{"formula": "alpha-germanium telluride", "sg": "No. 160", "case": "(0001) in-plane biaxial strain of -1.6%", "xc": "LDA", "volume per atom [Å^3/atom]": 26, "measured": "unstrained GeTe (Fm-3m): volume = 27.16 Å³/atom (diffraction)"}
{"formula": "Si", "sg": "I4/mmm", "case": "started as I4/mmm", "xc": "MACE-MPA-0 (machine-learned potential)", "volume per atom [Å^3/atom]": 14, "measured": "Si (Fd-3m): volume = 20.02 Å³/atom (298 K, diffraction)"}
{"formula": "YGa₂Al₃N₆", "sg": "No. 156", "case": "(112̄0) in-plane biaxial strain of +3%", "xc": "PW91", "volume per atom [Å^3/atom]": 13}
{"formula": "zirconium germanate (ZrGeO₄)", "sg": "No. 125", "xc": "r2SCAN", "volume per atom [Å^3/atom]": 10, "measured": "ZrGeO4 (I41/a): volume = 10.41 Å³/atom (diffraction)"}
{"formula": "NaLiTa₂O₆", "sg": "No. 25", "xc": "MACE-MPA-0 (machine-learned potential)", "volume per atom [Å^3/atom]": 13}
{"formula": "shandite Ni₃Sn₂S₂", "case": "pressurized to 20 GPa", "xc": "PBEsol", "volume per atom [Å^3/atom]": 14, "measured": "Ni3Sn2S2 (R-3m) at ambient pressure: volume = 16.25 Å³/atom (diffraction)"}
{"formula": "Zn₃Ge", "sg": "No. 139", "xc": "PET-OMat-S (machine-learned potential)", "volume per atom [Å^3/atom]": 16}
{"formula": "Mg₂CdIn₂SiO₈", "sg": "No. 8", "case": "(001) in-plane biaxial strain of +1.6%", "xc": "PBE", "volume per atom [Å^3/atom]": 13}
{"formula": "RhCo₂Ni₂C₂", "sg": "No. 55", "xc": "PBE", "volume per atom [Å^3/atom]": 10}
{"formula": "La₂YLuO₆", "sg": "No. 156", "xc": "PBE", "volume per atom [Å^3/atom]": 15}
{"formula": "Pt₄Ni₂Ge₂Si", "sg": "No. 38", "xc": "PBEsol", "volume per atom [Å^3/atom]": 14}
{"formula": "Sn2GeSi", "sg": "R3m", "xc": "PBEsol", "volume per atom [Å^3/atom]": 28}